Computed values

compound & symmetry & system & theory & remark & result & expt. \\
\hline
TeAsCl & No. 186 & -1.2% uniaxial deformation along [1$\bar{1}$00] & rVV10 & - & atomic volume 27.5 Å³/atom & - \\
wurtzite-stannite MgCu$_{2}$SiS$_{4}$ & - & +1.5% isotropic strain within the (001) plane & HSE06 & - & calculated band gap E$_{g}$ 3.01 eV & unstrained MgCu2SiS4 (Pmn21): band gap 3.2 eV (powder, UV/Vis/NIR diffuse reflectance) \\
Cu2ZnSiS2Te2 & C2 & +0.75% biaxial strain in the (001) plane & SCAN+rVV10 & - & E(ε) − E(0) 0.672 meV per atom; mean in-plane stress σ$_{∥}$ (positive = tensile) 0.824 GPa & - \\
Rb$_{2}$MgZnF$_{6}$ & No. 225 & - & r²SCAN & - & E$_{f}$ -3.20 eV atom⁻¹ & - \\
Ga8Sb3As5 & I-4m2 & - & r²SCAN & - & atomic volume 25.0 Å³/atom & - \\
InBNP & No. 160 & under 10 GPa & PBEsol & - & atomic volume 12.9 Å³/atom & - \\
Ni6SnPb & Cmmm & - & HSE06 & - & near-Fermi-level density of states (DOS, window half-width ≈ 0.4 eV) 0.444 states/eV per atom; Hill-averaged shear modulus G$_{H}$ 55.83 GPa; Hill Young's modulus E$_{H}$ 151.1 GPa; frequency of the highest optical mode at Γ in the computed cell 252.7 cm-1; formation energy referenced to the I4/mmm phases of Ni$_{3}$Sn and Ni$_{3}$Pb 2.405 meV per atom; Poisson's ratio (Hill) 0.353 & - \\
hexagonal SnCuLa$_{3}$Se$_{7}$ & P6$_{3}$ & - & r²SCAN & - & unit cell dimension a 10.77 Å; unit cell dimension c 6.371 Å; density 5.973 g/cm^3; average distance from each atom to its closest neighbor 2.584 Å; smallest first-neighbour distance of tin 2.492 Å; maximum distance from Sn to its first-shell neighbors 2.541 Å & a = 10.721, c = 6.277 Å (hexagonal), density 6.1208 g/cm³ (hexagonal, calculated from X-ray cell) \\
Ba$_{2}$IrO$_{4}$ & No. 139 & [100], [001] shear strain component = +2.4% & PBEsol & without LO-TO splitting & ω$_{max}$(Γ) 593 cm-1 & - \\
In$_{3}$NAs$_{2}$ & No. 156 & - & r²SCAN & - & atomic volume 23.8 Å³/atom & - \\
NbAu$_{4}$ & No. 87 & -2.4% uniaxial deformation along [001] & r²SCAN & - & avg. transverse strain ε$_{T}$ 1.089 % & - \\
ZrTi$_{3}$N$_{4}$ & No. 139 & - & SG4 & doubtful: it includes the strain energy of another functional's geometry & E$_{f}$ -1.81 eV atom⁻¹ & - \\
BaCaCu$_{2}$Zn$_{2}$ & No. 164 & - & PBEsol & - & C$_{33}$ 38.81 GPa; C$_{44}$ 12.07 GPa; Poisson's ratio (Hill) 0.391; v$_{L}$ (polycrystal) 3.214 km s⁻¹; transverse sound velocity v$_{t}$ of the polycrystalline aggregate 1.362 km s⁻¹; Debye temperature from elastic constants 163.2 K & - \\
Ta$_{3}$ZrW$_{2}$C$_{3}$ & No. 156 & - & r²SCAN & - & near-Fermi-level density of states (DOS, window half-width ≈ 0.2 eV) 0.454 states/eV per atom & - \\
Zr4GaN2S & P-6m2 & - & PBEsol & - & atomic volume 15.1 Å³/atom & - \\
InAu$_{2}$Sb & No. 6 & - & r²SCAN & - & E$_{f}$ -0.13 eV atom⁻¹ & - \\